Computed values

Crystal  Space group  Method  Remark  Theoretical band gap [eV]  expt.
scandium tungstate  Pbcn  HSE06  -  5.77  -
CdHg2Se3  Cc  HSE06  -  0.35  -
SnGa6Te10  C2  HSE06  -  1.25  -
CdCu2SiTe4  Pmn2_1  HSE06  -  1.39  -
Sn3AgK3Se8  P4/nbm  HSE06  -  2.06  band gap = 1.8 eV
Zn2CdO3  Cmc2_1  G0W0 with spin-orbit coupling  -  1.96  -
TmSrF5  C2/c  HSE06  4f levels left out  9.60  -
zinc blende ZnS  -  HSE06  -  3.38  band gap = 3.6 eV (sphalerite)
MgAgAs-type hafnium nickel tin  -  r2SCANh  -  0.77  band gap = 0.22 eV (half-Heusler, approximate, undoped)
Ni3LiO4  C2/m  r2SCAN+U  -  0.19  -
orthorhombic Cu8GeS6  -  HSE06  -  1.78  -
ordered Mg0.5Cd0.5Te0.75S0.25  C2  HSE06  -  2.32  -
ordered Ga0.75Al0.25P  P-43m  r2SCANh  -  2.36  -
copper cadmium germanium selenide  Pmn2_1  HSE06  -  0.94  band gap = 1.2 eV (orthorhombic)
Cs3ReN3  P21/c  an optimally tuned hybrid with spin-orbit coupling  -  2.69  -
Cs3Ta(O2)4  I-42m  HSE06  -  5.47  -
V2TeO6  P4_2/mnm  HSE06  -  2.90  -
ordered ZnTe0.25Se0.75  R3m  G0W0 with spin-orbit coupling  -  1.54  -
CsHgNO3Br2  P6_3/mmc  HSE06  -  4.35  -
Ta2SrBaO7  Immm  HSE06  -  3.76  -
AlNaTe2  I4/mcm  HSE06  -  2.06  -
NbLu3O7  C222_1  HSE06  -  4.27  NbLu3O7 (alloy, Fm-3m): band gap = 3.8 eV (absorption edge in optical transmission)
Th3AsN3  R3m  HSE06  -  1.53  -
ordered Mg0.875Zn0.125SbF5  P1  HSE06  -  5.54  -